First-principles data

Formula; Space group; Case; Method; V/N [Å³ per atom]; observed
trigonal KCaCl3F18; P3, no. 143; -; r²SCAN; 15.5; -
triclinic GeV2S5; P-1, no. 2; -; r2SCAN+rVV10; 18.4; -
monoclinic RuNF2; P2/m, no. 10; -; r2SCAN+rVV10; 12.0; -
triclinic CuSeS3; P1, no. 1; -; r2SCAN+rVV10; 21.6; -
Zr3O; C2/m; -; r²SCAN; 17.9; Zr3O (R-3c): volume 17.83 Å³/atom (diffraction)
monoclinic MgTi2Au; Pm, no. 6; -; r²SCAN; 17.4; -
BiSb2Se5; Pbam; no spin; r2SCAN+rVV10; 28.8; -
triclinic Zn2MnWS6; P1, no. 1; -; r2SCAN+rVV10; 18.6; -
monoclinic NiScSe; P2/m, no. 10; -; r2SCAN+rVV10; 17.8; -
rhombohedral Co4Sn; R-3m, no. 166; -; r²SCAN; 12.8; -
trigonal ScGaO; P-3, no. 147; -; r²SCAN; 14.1; -
monoclinic CaBe5P4; P2/m, no. 10; -; r²SCAN; 14.6; -
Sr3WTe5; I4/mcm; -; r²SCAN; 34.6; -
orthorhombic Ta3BN; Cmcm, no. 63; -; r²SCAN; 12.5; -
monoclinic CoMn2O5; Pm, no. 6; -; r2SCAN+U; 10.0; -
Li12FeCr3Ti4O20; Pm; -; r2SCAN+U; 8.9; -